Simulation summary

| formula | symmetry | system | method | result | measured |
|---|---|---|---|---|---|
| Hg3 S1 Te2 | C2 | - | DFT (PBEsol) | mean separation ⟨d⟩ between tellurium and its 4 closest neighbors 2.918 Å; mean separation ⟨d⟩ between sulfur and its 4 closest neighbors 2.757 Å | - |
| Ag1 S1 Se1 Y1 | P2_1 | - | optPBE-vdW | E_form -1.39 eV atom⁻¹ | - |
| Mo3 Si4 Zr2(0 1 0) surface | P2_1/c | 13.4 Å film | HSE06 hybrid DFT | theoretical band gap 0.00 eV | - |
| tin(II) sulfide | Cmc2_1 | - | rVV10 | cell volume per atom 26.0 A^3/atom | SnS (Pnma): volume = 24.54 Å³/atom (diffraction) |